Calculated properties

We ran DFT (r2SCAN) on BaGaOPt (P4/nmm, no. 129) and found that its bulk modulus K is 101 GPa.

When stannite Ag2GeSe4Zn is calculated with r²SCAN+rVV10, the bulk modulus K is 59 GPa.

We ran r²SCAN+rVV10 on Cd7GdHg7LiSe8Te8 (P1, no. 1) and found that its bulk modulus K is 41 GPa.

We ran DFT (r2SCAN) on Nb2MoCN2 (P-6m2) and found that its bulk modulus K is 339 GPa.

When ThHfO4 (P2/c) is calculated with DFT (r2SCAN), the bulk modulus K is 173 GPa.

We ran DFT (r2SCAN) on Ba9Ni4O27Sn5 (Cm, no. 8) and found that its bulk modulus K is 113 GPa.

When IrSi2 (Fm-3m, no. 225) is calculated with DFT-PBEsol, the bulk modulus K is 197 GPa.

We ran r²SCAN+U on As16Ba7CuFe8O44 (P1, no. 1) and found that its bulk modulus K is 63 GPa.

We ran DFT (r2SCAN) on Ti2Ru4SnGe (I41/amd) and found that its bulk modulus K is 236 GPa.

When SSc2Si2SrY2 (P4/nmm, no. 129) is calculated with DFT (r2SCAN), the bulk modulus K is 68 GPa.

We ran DFT (r2SCAN) on AgNiO2 (Cm, no. 8) and found that its bulk modulus K is 116 GPa.

When Lu2Te3 (C2/m, no. 12) is calculated with r²SCAN+rVV10, the bulk modulus K is 29 GPa.

We ran DFT (r2SCAN) on ordered W0.75Mo0.25C (P-6m2, no. 187) and found that its bulk modulus K is 394 GPa.

We ran DFT (r2SCAN) on NiP4Si3 (I-42m, no. 121) and found that its bulk modulus K is 116 GPa.

When MoO4Ta (Cmmm, no. 65) is calculated with DFT (r2SCAN), the bulk modulus K is 233 GPa.

When AsBa2CuRa2S3 (P63/mmc, no. 194) is calculated with DFT (r2SCAN), the bulk modulus K is 46 GPa.

When BiCY3 (Cmmm, no. 65) is calculated with DFT (r2SCAN), the bulk modulus K is 71 GPa.

When AlN (R-3, no. 148) is calculated with DFT (r2SCAN), the bulk modulus K is 177 GPa. Measurements on AlN (wurtzite, P63mc) find a bulk modulus of 208 GPa (powder, high-pressure XRD).

When ordered Cd0.5Zn0.5Te (I-42d, no. 122) is calculated with DFT (r2SCAN), the bulk modulus K is 45 GPa.

We ran DFT (r2SCAN) on C2HfSiTi2 (P63/mmc, no. 194) and found that its bulk modulus K is 188 GPa.

We ran DFT (r2SCAN) on Co5CuTe8 (F-43m, no. 216) and found that its bulk modulus K is 73 GPa.

When AgCu2KNa2P2 (P2/c, no. 13) is calculated with DFT (r2SCAN), the bulk modulus K is 37 GPa.

We ran DFT (r2SCAN) on Ga16Ir15 (R-3m, no. 166) and found that its bulk modulus K is 231 GPa.

We ran DFT (r2SCAN) on C6InNb12Si4Tl (P-6, no. 174) and found that its bulk modulus K is 191 GPa.

We ran DFT-PBEsol on BIr3Pr (Cm, no. 8) and found that its bulk modulus K is 232 GPa.

We ran DFT-PBEsol on Ge2La2RhRu (P-4m2, no. 115) and found that its bulk modulus K is 80 GPa.

We ran DFT (r2SCAN) on Lu3InO6 (Ia-3) and found that its bulk modulus K is 163 GPa.

We ran DFT (r2SCAN) on AlCoLa (Pnma, no. 62) and found that its bulk modulus K is 56 GPa.

When Al12K3N10O4 (P-42m, no. 111) is calculated with DFT (r2SCAN), the bulk modulus K is 24 GPa.

We ran DFT (r2SCAN) on HfNb3Ge4Sb3Te (P4mm) and found that its bulk modulus K is 116 GPa.

We ran DFT (r2SCAN) on CHfSZr (P-3m1, no. 164) and found that its bulk modulus K is 178 GPa.

We ran r²SCAN+U on 2H-CuScO2 (P63/mmc) and found that its bulk modulus K is 148 GPa.